{"formula": "Bi5TiNbWO15", "sg": "#5", "xc": "r²SCAN", "splitting of the top two valence bands [eV]": 0.15}
{"formula": "zircon-type scandium(III) phosphate", "expt.": "optical gap = 7.5 eV (powder, exciton peak in VUV luminescence excitation spectrum)", "xc": "HSE06", "calculated smallest direct gap [eV]": 6.99, "calculated Eg (with SOC) [eV]": 6.70}
{"formula": "CrNi5Rh6", "sg": "#65", "xc": "r²SCAN", "principal EFG component Vzz at the Cr site [×10²¹ V/m²]": -1.96, "EFG asymmetry parameter η at the Cr site": 0.18, "magnitude of the Cr quadrupole coupling constant [MHz]": 7.11, "highest Cr NQR frequency [MHz]": 3.58}
{"formula": "Sr2MnAlO6", "sg": "#225", "xc": "r2SCAN+U", "ε2^inter(3 eV)": 0.81, "ε2^inter(5 eV)": 3.0}
{"formula": "Pb6MoO6(BO3)2", "sg": "#63", "xc": "r2SCAN+rVV10", "calculated energy band gap [eV]": 2.39}
{"formula": "Sb2SeS2", "sg": "#166", "xc": "r2SCAN+rVV10", "principal EFG component Vzz at the Sb site [×10²¹ V/m²]": -0.64, "EFG asymmetry parameter η at the Sb site": 0.00, "magnitude of the Sb quadrupole coupling constant [MHz]": 8.39, "highest Sb NQR frequency [MHz]": 2.52, "principal EFG component Vzz at the Se site [×10²¹ V/m²]": 12.6, "EFG asymmetry parameter η at the Se site": 0.00}
{"formula": "La3Pt13B2", "sg": "#191", "xc": "r²SCAN", "ε2^inter(0.5 eV)": 72, "ε2^inter(0.75 eV)": 57, "ε2^inter(1 eV)": 43, "ε2^inter(1.25 eV)": 43, "ε2^inter(1.5 eV)": 33, "ε2^inter(2 eV)": 23}
{"formula": "monobasic potassium phosphate", "sg": "#14", "expt.": "KH2PO4 (Fdd2): volume = 11.85 Å³/atom (diffraction)", "xc": "r²SCAN", "volume per atom [Å³ per atom]": 12.0}
{"formula": "Fe10OF19", "sg": "#38", "xc": "r2SCAN+U", "volume per atom [Å³ per atom]": 12.1}
{"formula": "La4SbP2O", "sg": "#63", "xc": "r2SCAN+rVV10", "mean Bader effective charge QB of La [e]": 1.69, "mean Bader effective charge QB of Sb [e]": -1.74, "mean Bader effective charge QB of P [e]": -1.82, "mean Bader effective charge QB of O [e]": -1.38}
{"formula": "divanadium pentoxide", "sg": "#62", "expt.": "V2O5 (Pmmn): bulk modulus = 50 GPa", "xc": "r2SCAN+rVV10", "bulk modulus K [GPa]": 53}
{"formula": "C8H6Cl2LiN2O5", "sg": "#2", "xc": "r2SCAN+rVV10", "splitting of the top two valence bands [eV]": 0.92}
{"formula": "CeY2S5", "sg": "#63", "xc": "r2SCAN+rVV10", "closest Ce–S contact distance [angstrom]": 2.62, "closest Y–S contact distance [angstrom]": 2.65}
{"formula": "Na2Sc2ZrSe6", "sg": "C2/m", "xc": "r2SCAN+rVV10", "mean Bader effective charge QB of Na [e]": 0.86, "mean Bader effective charge QB of Sc [e]": 1.81, "mean Bader effective charge QB of Zr [e]": 2.09, "mean Bader effective charge QB of Se [e]": -1.24}
{"formula": "LaCu2Si2", "sg": "#139", "xc": "r²SCAN", "bulk modulus K [GPa]": 113}
{"formula": "Ag2MgInTe4", "sg": "#82", "xc": "r2SCAN+rVV10", "mean energy of the filled tellurium 5s states measured from the Fermi level [eV]": -10.75, "Te 5p orbital occupancy per atom": 4.7, "mean energy of the filled tellurium 5p states measured from the Fermi level [eV]": -2.13}